{"formula": "B2 CuTi", "sg": "Pm-3m", "xc": "DFT-PBE", "spin polarisation in the vicinity of the Fermi level [%]": -4.81, "stiffness matrix element C12 [GPa]": 112.3}
{"formula": "cubic double perovskite MoZnSr₂O₆", "case": "pressure: 7.5 GPa", "xc": "DFT-PBE", "cell volume per atom [Å³ per atom]": 12.3, "expt.": "MoZnSr2O6 (I4/m) at ambient pressure: volume 12.46 Å³/atom (diffraction)"}
{"formula": "Sn₂S₃Se", "sg": "P3m1", "xc": "PBE+D3(BJ)", "calculated E_g [eV]": 0.59}
{"formula": "AlGa₄P₄As", "sg": "R3m", "xc": "PET-MAD-S 1.6 (machine-learned potential)", "cell volume per atom [Å³ per atom]": 20.8}